How well do first-principles methods describe RbZn4(BO3)3 (P2/c)?

Volume. In the lab it is 12.80 Å³/atom (diffraction). Calculations give 12.78 Å³/atom with r2SCAN.